Computed values

MACE-MPA-0+D3(BJ) (machine-learned potential) predicts that In6Ga2Te3Se5 [Pm, #6] has an energy of formation of -0.41 eV/atom. DFT-LDA gives GeSi2 [P-3m1] (-2% biaxial strain in the (0001) plane) a mean electron mass of 0.27 m_e. PET-MAD-S 1.6 (machine-learned potential) gives TaMoW2 [Pmmm, #47] a bulk modulus of 203 GPa. GFN1-xTB (tight binding) gives In2PAs [P3m1, #156] an elastic constant C44 of 14.99 GPa, a Poisson's ratio (Hill average) of 0.354, a Vickers hardness (empirical estimate) of 2.955 GPa, a longitudinal speed of sound in a polycrystal of 4.117 km/s, a transverse speed of sound in a polycrystal of 1.957 km/s and an elastic Debye temperature of 217.8 K. HSE predicts that SnGeSi2O8 [Imm2] (+1% biaxial strain in the (010) plane) has a theoretical smallest direct gap of 4.271 eV. Measurements on Si2N2O (Cmc21) find a volume of 11.82 Å³/atom (diffraction). GGA-PBEsol gives Si2N2O [Cmc21, #36] a volume of 12.1 Å³/atom. GGA-PBE gives TaSi7C8 [R3m, #160] (remark: doubtful: the average over energy may be far from the value at the Fermi level itself, and can even change the other way) a density of states within about 0.4 eV of the Fermi level of 0.142 states/eV per atom. HSE06@PBE predicts that Ba2BiSbO6 [R-3] (+1.6% biaxial strain in the (10-10) plane, other dimensions held) has a theoretical smallest direct gap of 3.990 eV. Experimentally, unstrained Zn2V2O7 (C2/m) has a volume of 12.71 Å³/atom (diffraction). SevenNet-l3i5 (machine-learned potential) gives beta-Zn2V2O7 (biaxial ε∥ = +3%, (010) plane) a volume of 13.0 Å³/atom. DFT-LDA gives PtInAl [F-43m, #216] (biaxial ε∥ = +2.4%, (001) plane) a lowest optical phonon at the zone centre (negative if imaginary) of 156.6 cm⁻¹. PET-OMAD-S (machine-learned potential) gives Cd3SeTe2 [P3m1, #156] (remark: without LO-TO splitting) a top optical phonon of 178 cm-1. MACE-MPA-0 (machine-learned potential) gives WMo3Ni4 [P-6m2] a lowest optical phonon at the zone centre (negative if imaginary) of 41.19 cm⁻¹. GGA-PBEsol gives Li2SnWO6 [P4/m, #83] an energy of formation of -1.96 eV/atom. HSE06@PBE predicts that BiSbAs2O10 [P-1] (-2% biaxial strain in the (100) plane) has a theoretical band gap of 2.63 eV. MACE-MPA-0 (machine-learned potential) predicts that GaIn3As3Sb [Pmm2, #25] has an elastic Debye temperature of 213.1 K. In the lab, ScCuO2 (R-3m) at ambient pressure shows a volume of 12.75 Å³/atom (diffraction). r²SCAN gives 3R-ScCuO2 (pressurized to 1.5 GPa) a volume of 12.7 Å³/atom. PET-OMat-S (machine-learned potential) gives Si2CGe [P63mc] a volume of 15.3 Å³/atom. GGA-PBE predicts that MoAg [Cmmm, #65] ([001] axis strained uniaxially by +1%) (remark: doubtful) has a mean Fermi velocity of 4.991 10⁵ m/s. WC gives luzonite-type AlGa3As4 a volume of 23.0 Å³/atom. GGA-PBEsol gives LaRhPb3 [I4mm, #107] a density of states within about 0.2 eV of the Fermi level of 0.378 states/eV per atom, a Drude plasma energy (mean over directions) of 3.121 eV, a Drude plasma energy (in the basal plane) of 3.130 eV, a Drude plasma energy (along c) of 3.103 eV, a resistivity times mean free path, ρλ (mean over directions) of 26.48 10⁻¹⁶ Ω m² and a resistivity times mean free path, ρλ (in the basal plane) of 27.02 10⁻¹⁶ Ω m². PET-OMAD-S (machine-learned potential) gives InBGe [P63/mmc] (remark: without LO-TO splitting) a top optical phonon of 692 cm-1. GGA-PBE predicts that Os2Ge3 [P-4c2, #116] (remark: doubtful: it includes the strain energy of another functional's geometry) has an energy of formation of -0.05 eV/atom. GGA-PBEsol gives SrSn2As2 [R-3m, #166] (biaxial ε∥ = -1.6%, (0001) plane) a lowest optical phonon at the zone centre (negative if imaginary) of 64.68 cm⁻¹. Stillinger-Weber (force field) gives zinc-blende HgTe ([001] axis strained uniaxially by +2.4%) a lowest optical phonon at the zone centre (negative if imaginary) of 168.9 cm⁻¹. GLLB-SC predicts that BaSnHf2O6 [P4/mmm, #123] (pressurized to 10 GPa) has a theoretical band gap of 5.24 eV. GGA-PBEsol gives Au6CSi2 [P-62m, #189] (pressurized to 12 GPa) a change in volume of -9.710 %. optB88-vdW gives WMoN2 [P-6m2] (+3.6% shear strain between [1-100] and [0001]) a density of states within about 0.2 eV of the Fermi level of 0.438 states/eV per atom. PET-OMat-S (machine-learned potential) predicts that TaW4Mo3 [Cmmm, #65] ([010] axis strained uniaxially by +1%) has an energy relative to the unstrained cell of 1.467 meV/atom and a uniaxial stress, positive in tension of 2.903 GPa. GGA-PBE gives YLuAl2O6 [P-3m1, #164] (biaxial ε∥ = -0.8%, (10-10) plane) a lattice constant c of 11.43 Å, a density of 5.866 g/cm³, a mean distance to the nearest neighbour of 1.935 Å, a shortest distance from Y to its first shell of neighbours of 2.247 Å, a longest distance from Y to its first shell of neighbours of 2.255 Å and a strain normal to the (10-10) plane of 0.819 %. r²SCAN gives CoNiW2O8 [C2/m, #12] a largest spin moment on one atom of 2.700 μB. DFT-LDA gives MoSiC2 [R3m, #160] a theoretical band gap of 0.00 eV. Experimentally, unstrained TiO2 (P42/mnm) has a volume of 10.40 Å³/atom (diffraction). PET-OMat-S (machine-learned potential) gives rutile (TiO2) ([100] axis strained uniaxially by +2%) a volume of 10.8 Å³/atom.